DFT results

GaS, sheet | PBE+D4 | computed band gap 2.57 eV
GaSe, sheet, two layers, parallel, Se over Se | r²SCAN+D3(BJ) | computed band gap 2.22 eV
In$_2$GaAlAs$_2$P$_2$ (Cm), 2/2 SL | DFT-PBEsol | computed band gap 0.57 eV
TaS$_2$, 2D form, untwisted bilayer, S over a subsurface S site of the other layer | r²SCAN+D3(BJ) | computed band gap 0.00 eV
Hg$_2$Zn$_2$Se$_2$TeS (P3m1), 1/1 SL | DFT-r2SCAN | computed band gap 0.00 eV
BaSrZrSnO$_6$ (Pmmm), 1/1 SL | HSE06@PBE | computed band gap 4.91 eV
ferroelectric LiNbO$_3$ (R3c) | HSE06@PBE | computed band gap 5.46 eV; vs experiment: band gap = 3.97 eV (optical absorption edge)
SnPbSTe (Pm), 1/1 SL | DFT-PBE | computed band gap 0.45 eV
GeBiSbSe$_4$, 2D form | DFT (LDA) | computed band gap 0.00 eV
WZ AlAs | DFT-PBE | computed band gap 1.71 eV; vs experiment: AlAs (F-43m): band gap = 2.16 eV
GeBiSbTe₄, two-dimensional structure, bilayer, 180° twist, Te above subsurface Te | DFT-HSE06 | computed band gap 0.18 eV
KLiTaNbO6 (R3), 2 + 2 superlattice | HSE06@PBE | computed band gap 4.60 eV
2H-WSe$_2$ | HSE06@PBE | computed band gap 1.26 eV; vs experiment: band gap = 1.2 eV (2H)
LiAlPBr (P6$_3$mc) | DFT-PBE | computed band gap 0.00 eV
SnSSe, 2D form, double layer, interlayer rotation 180°, Se at the Sn top site | HSEsol | computed band gap 1.33 eV
SrGaSi (Pmma), 1 + 1 superlattice | DFT-PBE | computed band gap 0.00 eV